With rev-vdW-DF2, we obtain for H5As3O10 (space group P-1) an a of 4.737 Å, a unit-cell edge length b of 5.712 Å, a unit-cell edge length c of 7.226 Å, a crystallographic density Dx of 3.501 g cm⁻³, an avg. NN distance rNN of 1.324 Å and an average spacing between adjacent layers of 5.439 Å. Experimentally, it has a = 7.27, b = 5.7, c = 4.67 Å (on the paper's own axes).